Simulation summary

Compound	Space group	System	experimental value	Theory	Remark	ΔE_f [eV atom⁻¹]
FeKS3	R-3m	-	-	r²SCAN	-	-0.52
SnGa3Ag2Zr2	Fmmm	-	-	r²SCAN	-	-0.36
Ni2Co3Ru	Amm2	-	-	SevenNet-0 (machine-learned potential)	-	0.09
Ga2AlN3	Cm	Cm order with 39% unlike pairs	-	r²SCAN+rVV10	doubtful: it includes the strain energy of another functional's geometry	-1.07
Mn4ZnGaN2	P-6m2	-	-	r²SCAN+rVV10	-	-0.37
MoNbTaZrS8	Cm	-	-	PET-MAD-S 1.6 (machine-learned potential)	doubtful: it includes the strain energy of another functional's geometry	-1.24
Cu3AsS4	Pc	-	Cu3AsS4 (Pmn21): formation enthalpy -172.2 kJ/mol, or -0.2231 eV/atom (powder, 298 K, EMF)	LDA	doubtful: it includes the strain energy of another functional's geometry	-0.24
ZnSn2O3	P2_1/m	-	-	LDA	doubtful: it includes the strain energy of another functional's geometry	-1.42
Pd3CoFe2	P2/m	-	-	r²SCAN	-	-0.09
TlAsP2S6	P2_1	-	-	PBEsol	-	-0.27
OsRbCsO4	C2	-	-	PBEsol	-	-1.41
Pt4FeNi3	P4/mmm	-	-	PET-OMat-S (machine-learned potential)	-	-0.14
ScInSnTe4	-	2D sheet	-	r²SCAN	-	-0.68
Zn2CdSSe2	Imm2	-	-	LAK	doubtful: it includes the strain energy of another functional's geometry	-0.92
cesium hexafluororhenate(IV) (Cs2ReF6)	P-3m1	-	-	OFR2	doubtful: it includes the strain energy of another functional's geometry	-2.50
Cu2SiSe3	Cm	Cm-type order, 50% pairs of dissimilar atoms	-	HSE06	doubtful: it includes the strain energy of another functional's geometry	-0.30